Calculated properties

compound, symmetry, system, experiment, functional, result
ZrS2, -, "sheet, two layers, parallel, S over a deeper S", -, PET-OMat-S+D3(BJ) (machine-learned potential), binding energy per unit area between the two layers 0.393 J/m²
AsSbSe2Te, -, "two-dimensional crystal, 2L, θ = 180°, Se atop As", -, PET-MAD-S 1.6+D3(BJ) (machine-learned potential), binding energy per unit area between the two layers 0.357 J/m²
HfTiTa2Nb2C6, P3m1, 2 + 2 superlattice, -, r²SCAN, calculated E_g 0.00 eV
In3As2P, "P3m1, trigonal", -, "In3As2P (alloy, F-43m): band gap = 0.7 eV (0 K, transmission edge and photoluminescence)", PBE0, calculated E_g 1.38 eV
HfCo2, "Fd-3m, cubic", -, -, LDA, average DOS within approximately ±0.4 eV of the Fermi level 1.219 states/eV per atom
CdHgSeTe, R3m, -, -, PET-MAD-S 1.6 (machine-learned potential), cell volume per atom 32.3 Å3/atom
LaScAg2O4, "P2/c, monoclinic", "SL with (m, n) = (2, 2)", -, PBEsol, electron effective mass 0.67 m_e
Ti2PdPtGeSi, "P-4m2, tetragonal", "SL with (m, n) = (2, 2)", -, revTPSS, directional harmonic mean hole mass ⟨1/m_h*⟩⁻¹ 0.803 m_e